Calculated properties

crystal, symmetry, case, functional, remark, result, lab value
Ir-Pt-Al compound IrPtAl2, #123, "neutral antisite Al on the Pt sublattice (Al_Pt), 32-atom cell, chemical potentials of the pure elements", r2SCAN+rVV10, doubtful: it includes the strain energy of another functional's geometry, formation energy 1.9 eV, -
CuPt-ordered Ga2PAs, #160, "(11-20) surface plane, 7.8 Å thick", r²SCAN, -, electron affinity χ 4.0 eV, -
MoNbCN, #156, "Cl substituting for C (Cl_C), on 1 of 9 sublattice sites", GGA-PBE, -, D(E) averaged from about 0.4 eV below to about 0.4 eV above EF 0.394 states/eV per atom, -
yttrium monoaluminate, #167, "(11-20) surface plane, 5.3 Å thick", PET-MAD-S 1.6+D3(BJ) (machine-learned potential), -, surface energy σ 1.7 J m-2, -
aluminium nitride, -, "slab model of the (110) surface, t ≈ 11 Å, outermost Al atoms replaced with Ga", HSE06, -, theoretical minimum direct band gap 3.858 eV, -
NbTaCN, #156, "Se substituting for N (Se_N), 11.1% Se substitution", r²SCAN, -, D(E) averaged from about 0.4 eV below to about 0.4 eV above EF 0.463 states/eV per atom, -
Fe, Fm-3m, "(111) surface, 13.8 Å film", SCAN, doubtful, work function 5.3 eV, "Fe (bcc, Im-3m): work function 4.81 eV (single crystal, (111) face, photoemission)"
indium gallium nitride (In7GaN8), #156, "neutral missing In atom (V_In) (site 5 of 7), 48-atom cell, chemical potentials of the pure elements", PBE+D3, doubtful: it includes the strain energy of another functional's geometry, formation energy 6.3 eV, -
scheelite-type barium tungsten oxide, -, -, PET-MAD-S 1.6 (machine-learned potential), -, V/N 17 Å^3/atom, -
YB2C2, #127, "(101) surface plane, 8.8 Å thick", r²SCAN, -, work function 3.4 eV, -
indium aluminum gallium oxide (In2AlGaO6), #8, -, GGA-PBEsol, -, lattice constant a 12.93 Å; b-axis length 3.202 Å; c-axis length 5.971 Å, -
tantalum niobium carbide (TaNbC2), #164, -, rev-vdW-DF2, -, D(E) averaged from about 0.4 eV below to about 0.4 eV above EF 0.334 states/eV per atom, -
carborundum, #8, "neutral missing C atom (V_C) (next to 3 C), 30-atom supercell", WC, doubtful, D(E) averaged from about 0.4 eV below to about 0.4 eV above EF 0.181 states/eV per atom, -
WNbS2Se2, #156, "neutral missing W atom (V_W), 24-atom supercell", optB88-vdW, -, D(E) averaged from about 0.4 eV below to about 0.4 eV above EF 0.670 states/eV per atom, -
rutile-type iridium(IV) oxide, -, -, GGA-PBE, doubtful, V/N 11 Å^3/atom, volume 10.68 Å³/atom (diffraction)
niobium titanium carbide (NbTi3C4), #166, "N substituting for C (N_C) (next to 6 Ti), on 1 of 16 sublattice sites", SCAN, doubtful: it includes the strain energy of another functional's geometry, substitutional energy -2.1 eV, -